Computed values

We ran DFT (PBEsol) on Be4Se3O (space group Amm2) (remark: without LO-TO splitting) and found that its top optical phonon is 650 cm⁻¹. We ran r2SCAN meta-GGA on C40 chromium disilicide (space group #180) (uniaxial strain ∥ [11-20]: +4.5%, transverse dimensions constant) (remark: without LO-TO splitting) and found that its top optical phonon is 476 cm⁻¹. In experiments on unstrained CrSi2 (P6422), the highest zone-centre phonon is 456 cm⁻¹ (single crystal, 295 K, circularly polarised Raman). When AlCu3Zn2 (space group #65) is calculated with HSE06 hybrid DFT (remark: without LO-TO splitting), the top optical phonon is 286 cm⁻¹. We ran rVV10 on Mo3S7SnTe (space group #156) (uniaxial strain ∥ [1-100]: +1%, transverse dimensions constant) (remark: without LO-TO splitting) and found that its top optical phonon is 411 cm⁻¹. We ran DFT (PBEsol) on delafossite cuprous aluminate (space group #166) (uniaxial [0001] strain of -2%) (remark: without LO-TO splitting) and found that its top optical phonon is 787 cm⁻¹. As measured, unstrained CuAlO2 (delafossite, R-3m) has a highest zone-centre phonon of 767 cm⁻¹ (powder, Raman spectroscopy). When Al4Cu3Rh (space group #123) is calculated with MACE-MPA-0 (machine-learned potential) (remark: without LO-TO splitting), the top optical phonon is 340 cm⁻¹. When Ca4Bi2O (space group I4/mmm) is calculated with r2SCAN meta-GGA (remark: without LO-TO splitting), the top optical phonon is 316 cm⁻¹. When MgSTe4Zn4 (space group #82) is calculated with PET-MAD-S 1.6 (machine-learned potential) (remark: without LO-TO splitting), the top optical phonon is 280 cm⁻¹. We ran r2SCAN meta-GGA on Cd3ZnSe3Te (space group Cm) (+1.5% uniaxial strain along [100]) (remark: without LO-TO splitting) and found that its top optical phonon is 190 cm⁻¹. When Ba2Cu3S5 (space group #65) (biaxial ε_∥ = +1%, (001) plane) is calculated with r2SCAN meta-GGA (remark: without LO-TO splitting), the top optical phonon is 346 cm⁻¹. We ran DFT (PBEsol) on Ga2InSb3 (space group #21) (remark: without LO-TO splitting) and found that its top optical phonon is 209 cm⁻¹. We ran DFT-LDA on Cu2Ge (space group #225) (remark: without LO-TO splitting) and found that its top optical phonon is 238 cm⁻¹. We ran r2SCAN meta-GGA on C3CrSiTi (space group #156) (remark: without LO-TO splitting) and found that its top optical phonon is 763 cm⁻¹. When SiTiZr (space group #189) is calculated with DFT (PBEsol) (remark: without LO-TO splitting), the top optical phonon is 430 cm⁻¹. We ran DFT-LDA on ordered PbS0.5Se0.5 (space group #141) (pressurized to 2 GPa) (remark: without LO-TO splitting) and found that its top optical phonon is 202 cm⁻¹. When SnCSi (space group P-3m1) is calculated with MACE-MPA-0 (machine-learned potential) (remark: without LO-TO splitting), the top optical phonon is 609 cm⁻¹.